(110)-oriented Al2SSi surface in I-42d, no. 122, 11.7 Å film / PBEsol / electron affinity χ 4.54 eV
U3As4 in I-43d / LDA / electronic DOS in a window of about ±0.4 eV centered on the Fermi energy 2.345 states/eV per atom / spin polarization near the Fermi level 69.07 % / highest spin magnetic moment among all atomic sites 1.672 Bohr magnetons; vs experiment: ordered moment = 1.85 μB (single crystal, for U, 4 K, magnetisation along the [111] easy axis)
Ga3Mg4SnSr4 in Pm, no. 6 / HSE06 / electronic DOS in a window of about ±0.4 eV centered on the Fermi energy 0.457 states/eV per atom
RbSr2BiO5 in Immm, (100) surface, 6.3 Å film / r2SCAN+D3(BJ) / computed minimum direct band gap 1.368 eV